Simulation summary

formula, symmetry, system, measured, theory, remark, result
tetragonal MoCuAl4, P4/mmm, -, -, WC, -, density of states within about 0.2 eV of the Fermi level 0.463 states/eV per atom
cubic Rb2NaIrF6, Fm-3m, -, -, PBEsol, -, volume 15.5 Å³/atom
NbRu2Al, Fm-3m, +1.5% biaxial strain in the (001) plane, unstrained NbRu2Al (Fm-3m): volume 14.43 Å³/atom (diffraction), r2SCAN+D3(BJ), -, volume 14.7 Å³/atom
tetragonal TaIr2Cu, I4/mmm, +0.8% biaxial strain parallel to (001), -, HSE06, -, volume 14.5 Å³/atom
orthorhombic ordered ZnSe0.5Te0.5, Pmc21, -, -, PBEsol, doubtful, static dielectric constant 10.7
tetragonal In2AlGaS4, I-42m, -, -, rSCAN, doubtful: it includes the strain energy of another functional's geometry, formation energy -0.80 eV/atom
BaAlGaO4, Cc, -, -, AK13, -, hole mass (harmonic mean over directions) 1.933 m_e
rhombohedral SrPb3S4, R-3m, "+1% uniaxial deformation along [1-100], cell otherwise fixed", -, r2SCAN, -, mean distance to the nearest neighbour 3.000 Å; shortest distance from S to its first shell of neighbours 2.997 Å; longest distance from S to its first shell of neighbours 3.038 Å
SrCa2As2P, Amm2, -, -, HSE06, -, energy of mixing from Ca3As2P and Sr3As2P in the P-62m structure 10.10 meV/atom
hexagonal YZnGa, P63mc, under an applied pressure of 12 GPa, -, r2SCAN, -, volume 17.7 Å³/atom
orthorhombic MoRu7, Cmm2, -, -, rMS-RPBEl, -, volume 13.7 Å³/atom
orthorhombic Mg2LaYZn4In2, C222, -, -, PBEsol, -, volume 21.1 Å³/atom
tetragonal K2MgSnSe4, I-4, -, -, rMGGAC, -, mean electron effective mass 0.48 m_e
tetragonal perovskite potassium metaniobate, -, +2% axial strain in the [001] direction, unstrained KNbO3 (P4mm): volume 12.98 Å³/atom (diffraction), PBEsol, -, volume 13.0 Å³/atom
rhombohedral MgTiN2, R-3m, "biaxially strained by +3% in the (0001) plane, cell otherwise fixed", -, WC, -, computed smallest direct gap 1.365 eV
tetragonal BaGaAlTe4, P4/nbm, -, -, r2SCAN, -, mean electron effective mass 0.29 m_e
monoclinic Sc4TiVNi6, C2/m, -, -, r2SCAN+rVV10, -, formation energy -0.38 eV/atom
monoclinic Ca6S5Se, C2/m, "-3% uniaxial deformation along [100], cell otherwise fixed", -, r2SCAN, -, mean distance to the nearest neighbour 2.802 Å; shortest distance from Ca to its first shell of neighbours 2.765 Å; longest distance from Ca to its first shell of neighbours 2.898 Å
CsRb2GaF6, P-1, -, -, r2SCAN, doubtful, hole mass (harmonic mean over directions) 4.599 m_e
rhombohedral Ga5B3As8, R3m, -, -, PET-MAD-S 1.6 (machine-learned potential), -, mean lattice thermal conductivity at 300 K 28.98 W/(m K); lattice thermal conductivity across the c axis at 300 K 31.92 W/(m K); lattice thermal conductivity along the c axis at 300 K 23.11 W/(m K); mean lattice thermal conductivity at 300 K with a single isotope of each element 29.77 W/(m K)
rhombohedral BeHg3TeS3, R3m, -, -, PBEsol, -, formation energy -0.31 eV/atom
tetragonal BaAuSn3, I4mm, -, -, AM05, -, density of states within about 0.2 eV of the Fermi level 0.262 states/eV per atom
ZrMoZn6, P4/mmm, -, -, PBEsol, -, density of states within about 0.2 eV of the Fermi level 0.651 states/eV per atom; shear modulus (Hill average) 29.62 GPa; Young's modulus (Hill average) 81.99 GPa; elastic constant C11 168.8 GPa; elastic constant C12 109.9 GPa; elastic constant C13 94.15 GPa
monoclinic ruthenium monoaluminide (RuAl), P2/m, with the lattice vectors of AgAl, -, rev-vdW-DF2, -, density of states within about 0.2 eV of the Fermi level 0.999 states/eV per atom